According to MACE-MPA-0+D3(BJ) (machine-learned potential), Hf2Sn3S10 (P-3m1, No. 164) has a B0 of 43 GPa.
According to PET-OMat-S (machine-learned potential), MgHgZn2Se4 (P-4m2, No. 115) (-4.5% biaxial (001) strain at constant perpendicular cell length) has a frequency of the lowest Γ-point optical mode (negative values denote imaginary frequencies) of 21.42 cm-1.
At the r²SCAN level, Na2Li2SnO4 (C2/m, No. 12) (remark: doubtful) shows a hole effective mass (harmonic mean over directions) of 1.783 m_e.
At the PBEsol level, SnGe2C2 (Imm2, No. 44) shows a calculated energy band gap of 0.00 eV.
According to PET-OMat-S (machine-learned potential), Cu4SiP (R-3m, No. 166) has a frequency of the lowest Γ-point optical mode (negative values denote imaginary frequencies) of 78.06 cm-1.
At the LDA level, AuCu2Zn (Pmmm, No. 47) (remark: doubtful: the average over energy may be far from the value at the Fermi level itself, and can even change the other way) shows a mean density of states in a window of roughly ±0.2 eV centred on EF of 0.292 states/eV per atom.
At the N12 level, TaTi2Mo3Al2 (C2, No. 5) shows a ΔHf of -0.26 eV/atom.
At the r²SCAN level, In3GaAs2Sb2 (Pmm2) (remark: without LO-TO splitting) shows a highest phonon wavenumber at q = 0 (without LO–TO splitting) of 223 cm-1.
According to r²SCAN, NbAsS (Immm, No. 71) has a mean atomic volume of 17.6 Å³/atom.
Experiment gives unstrained ZnO (P63mc) a band gap of 3.37 eV (powder, 10 K, photoluminescence). According to TASK, ZnO (+1.6% (10-10) biaxial strain) has a calculated energy band gap of 1.97 eV.
At the HSE06 level, Ba2Sr2P2O (I4/mmm, No. 139) shows a calculated energy band gap of 1.26 eV.
According to r²SCAN, Ca2Y6Ga3Si (I4mm, No. 107) has a frequency of the lowest Γ-point optical mode (negative values denote imaginary frequencies) of 49.92 cm-1.
At the HSE06 level, CaAuZn2Sn (I4mm) shows a mean atomic volume of 21.9 Å³/atom.
At the PBEsol level, BaCa2Bi2 (P-3m1, No. 164) (remark: doubtful) shows a static dielectric constant κ of 15.4.
According to optB86b-vdW, Ti2WIn (P4/mmm, No. 123) ([110] axis strained by +3%, remaining dimensions unchanged) has a mean density of states in a window of roughly ±0.2 eV centred on EF of 0.684 states/eV per atom, a mean carrier speed at the Fermi energy of 3.176 10⁵ m/s, an energy relative to the unstrained structure of 11.65 meV atom⁻¹ and a σ (uniaxial, tension positive) of 7.146 GPa.
At the HSE06 level, YSc3O8 (Cm, No. 8) (-0.8% (010) biaxial strain) shows a calculated minimum direct band gap of 5.593 eV.